We ran r²SCAN on Mg3Pb4S7 [R-3m] (+1.5% uniaxial strain along [0001]) and found that its calculated energy band gap is 0.15 eV. We ran r²SCAN on calcium magnesium silicide [P63mc] and found that its calculated energy band gap is 0.00 eV. Experimentally, CaMgSi (Pnma) has a band gap of 0.26 eV (photoemission). We ran mBEEF on LaSc2In2N5 [Imm2] (on the lattice of YSc2In2N5) and found that its calculated lowest direct bandgap is 1.349 eV. We ran GGA-PBEsol on MgRuGa [Cmcm] and found that its electron-phonon resistivity at 300 K is 32.3 micro-ohm cm. We ran HISS on TiPtS2Se2 [P-3m1] (at 1.5 GPa) (remark: doubtful) and found that its calculated lowest direct bandgap is 1.005 eV. We ran HSE on FeCo2AlC [P4/mmm] (+1% biaxial strain in the (100) plane) and found that its calculated energy band gap is 0.00 eV. We ran PET-MAD-S 1.6 (machine-learned potential) on Mg2Cu6C [Fm-3m] and found that its compression modulus is 118 GPa. We ran CAM-B3LYP on alpha-AgGaO2 [R-3m] and found that its calculated energy band gap is 5.16 eV. As measured, it has a band gap of 2.38 eV (α, delafossite).